Compound, Symmetry, System, Method, Remark, Result, measured
orthorhombic Ni₄B₃, -, -, r2SCAN meta-GGA, -, formation energy -0.28 eV/atom, "formation enthalpy -179.1 kJ/mol (orthorhombic, 298 K)"
UCo₄B, P6/mmm, -, r2SCAN meta-GGA, -, formation energy -0.20 eV/atom, -
Ta₂NbPt₃(101) surface, Pmma, -, r2SCAN meta-GGA, -, work function 4.63 eV, -
MnRhBe2, Fm-3m, -, r2SCAN meta-GGA, -, root-mean-square Fermi velocity 7.75 10⁵ m/s; plasma frequency along a 6.06 eV; plasma frequency along b 6.06 eV; plasma frequency along c 6.06 eV, -
DyNbO4, I41/a, interstitial N, "r2SCAN, against HSE06's band edges", 4f levels left out, "defect's donor level, below the conduction-band bottom 3.31 eV; defect's acceptor level, above the valence-band top 2.66 eV; defect's deepest level, from the nearer band edge 2.66 eV", -
MnNiAl2, P4/mmm, -, r2SCAN meta-GGA, -, largest atomic moment 3.00 μB; magnetisation 0.65 T; size of the spin polarisation at Fermi level 7 %; lead of parallel spins over the best other order 12 meV per magnetic atom, "Ni0.5Mn0.5Al (alloy, Pm-3m): saturation moment per atom 0.385 μB (4 K, vibrating sample magnetometry)"
NiRuGa₂, P4/mmm, -, "RPA on RPBE's orbitals, for r2SCAN's lowest face", -, surface energy by the RPA 1.70 J/m², -
Y₃C, P3̄m1, -, r2SCAN+D4, -, magnetic moment 0.00 μB/atom, -
LiTlMgSe3, Cm, -, G₀W₀@r2SCAN (with r2SCAN's spin-orbit coupling added), -, calculated least direct gap by G0W0 with spin-orbit coupling 2.31 eV; calculated excess of the least direct gap over the band gap by G0W0 with spin-orbit coupling 0.00 eV, -
Ga₄GeAs₂Se, I4̄2m, -, r2SCAN meta-GGA, -, electronic permittivity by r2SCAN 11.79, -
LaAuZnAs₂, Cm, -, r2SCAN+rVV10, -, density 8.23 g/cm³; energy above competing phases 42 meV/atom; cohesive energy 3.98 eV/atom, -
Ni2O(PO4), I41/amd, -, r2SCAN+U, -, volume 10.4 Å³/atom, -
Sc₃Ni₆Ge₂(110) surface, Im3̄m, -, the study of adsorption in HSE06 (starting from r2SCAN's structures), on one of two sides that nearly tie, adsorption energy of CH3 by HSE06 -0.07 eV; adsorption energy of H less that of CH3 by HSE06 -1.28 eV, -
Pd₄GeSb, Pnma, -, r2SCAN meta-GGA, -, shear modulus 29 GPa; Young's modulus 82 GPa, -
Cd₆SnO₈, Fm3̄m, -, r2SCAN meta-GGA, -, shear modulus 50 GPa; Young's modulus 134 GPa, -
hexagonal lithium zinc antimonide, P6₃mc, -, HSE06 hybrid DFT, -, calculated band gap 1.03 eV, -
RhSbS, P2₁3, -, "HSE06 with spin-orbit coupling where it matters, averaged at 300 K, over all directions", -, mean hole mass in HSE06 0.39 mₑ, -
Ti₂TaPt₅(100) surface, Ibam, -, r2SCAN meta-GGA, -, work function 4.18 eV, -
coesite (SiO2), C2/c, -, r2SCAN meta-GGA, -, shear modulus 62 GPa; Young's modulus 156 GPa, "shear modulus 61.6 GPa (coesite, single crystal, 298 K), Young's modulus 157.06 GPa (coesite, 298 K, isotropic aggregate average from single-crystal elastic constants)"
FeNi12Sn3, P4/mmm, -, r2SCAN meta-GGA, -, bulk modulus 191 GPa, -
ThCr2Si2-type SrCo₂Si₂(001) surface, -, -, RPBE, -, adsorption energy of OH by RPBE -1.29 eV; adsorption energy of Cl by RPBE -2.46 eV; adsorption energy of Cl less that of OH by RPBE -1.166 eV, -
magnesium orthotellurate(011̄2) surface, R3̄, -, r2SCAN meta-GGA, "on (01−12), nearest to Mg and O", barrier to splitting adsorbed H2 in r2SCAN 0.54 eV; barrier to splitting gaseous H2 in r2SCAN 0.296 eV; transition-state energy for splitting H2 in r2SCAN 0.30 eV, -
Ruddlesden-Popper Ba2SnO4, I4/mmm, (001) surface, "G₀W₀@r2SCAN, with the vacuum from r2SCAN", -, electron affinity by G0W0 at the most stable face 0.38 eV; ionisation energy by G0W0 at the most stable face 5.13 eV, -
Rb₂CdSnTe₄, I4̄2m, -, r2SCAN+rVV10, -, magnetic moment 0.00 μB/atom, -
Sr₃Pd₂Cu, Pnma, -, r2SCAN meta-GGA, -, magnetic moment 0.00 μB/atom, -
K2Sn(SeO4)2, R-3m, -, r2SCAN meta-GGA, -, formation energy -1.27 eV/atom, -
Mg3CdSe4, Pmn21, -, DD-RSH-CAM with spin-orbit coupling, -, calculated excess of the least direct gap over the band gap by DD-RSH-CAM 0.00 eV, -
aurous sulfide, Pn3̄m, -, r2SCAN meta-GGA, -, electronic permittivity by r2SCAN 6.76, -
C40 titanium disilicide(224̄3) surface, P6₂22, -, r2SCAN meta-GGA, -, surface energy 1.85 J/m2, -
Nb₃₂CN₃₉, I4/m, spin polarisation off, r2SCAN meta-GGA, -, density 7.21 g/cm³; cohesive energy 6.77 eV/atom; states at Fermi level 0.159 per eV per atom, -
Pd₁₃Al₂(010) surface, C2/m, -, r2SCAN meta-GGA, -, work function 4.91 eV, -
Ag₂In₂Se₃S(110) surface, C2, -, r2SCAN+rVV10, -, surface energy 0.50 J/m2, -